Calculated properties

[r²SCAN] CaAl₂GeO₆ (space group No. 14): volume = 11.0 Å³ per atom
[rev-vdW-DF2] NaMoOBr₂F₃ (space group No. 12): volume = 19.7 Å³ per atom
[r²SCAN] Ca₃La₂C₁₀ (space group No. 71): volume = 16.4 Å³ per atom
[r²SCAN] rhombohedral double perovskite Ba₂BiTaO₆: volume = 15.8 Å³ per atom
[r²SCAN] calcium ferrite-type CaAl2O4 (space group Pnma): volume = 9.4 Å³ per atom [experimental value: CaAl2O4 (P21/c): volume 12.73 Å³/atom (diffraction)]
[r²SCAN] Nb2Ge (space group Cmce): volume = 17.2 Å³ per atom
[r²SCAN] Ni₃Ge₂ (space group No. 187): volume = 12.8 Å³ per atom
[r²SCAN] InZr3N4 (space group Pm-3m): volume = 12.4 Å³ per atom
[r2SCAN+U] V₂P₂O₇ (space group No. 15): volume = 11.2 Å³ per atom
[r²SCAN] strontium gallate (space group No. 62): volume = 11.0 Å³ per atom [experimental value: SrGa2O4 (P21/c): volume 14.42 Å³/atom (diffraction)]
[r²SCAN] Sc₂RhIr (space group No. 225): volume = 16.6 Å³ per atom
[HSE] TaOsZnAl (space group No. 216): volume = 14.9 Å³ per atom
[r2SCAN+rVV10] Ag₂CoSnS₄ (space group No. 82): volume = 22.2 Å³ per atom
[GGA-PBEsol] Ti₅ZnB₃N₂ (space group No. 63): volume = 10.2 Å³ per atom
[r²SCAN] Sc₃ON (space group No. 148): volume = 13.7 Å³ per atom
[r²SCAN] V₂Cr₂SiB₆ (space group No. 65): volume = 8.2 Å³ per atom
[r²SCAN] Mg₃B₄O (space group No. 164): volume = 9.5 Å³ per atom
[r2SCAN+rVV10] CsCl-type argentous fluoride: volume = 12.9 Å³ per atom [experimental value: AgF (Fm-3m): volume 14.89 Å³/atom (diffraction)]
[HSE] Mg₂AsI₆Br (space group No. 2): volume = 39.1 Å³ per atom
[r²SCAN] Tl₂AlTa₂VO₁₀ (space group No. 33): volume = 15.7 Å³ per atom
[r²SCAN] KGeTaO₅ (space group No. 33): volume = 15.5 Å³ per atom [experimental value: volume 15.31 Å³/atom (diffraction)]
[r²SCAN] FeCo₃B₄ (space group No. 31): volume = 7.7 Å³ per atom
[HSE] ZnInVO₄F₂ (space group No. 33): volume = 12.8 Å³ per atom
[HSE] Ca3SiO (space group Pnma): volume = 20.9 Å³ per atom [experimental value: volume 20.98 Å³/atom (diffraction)]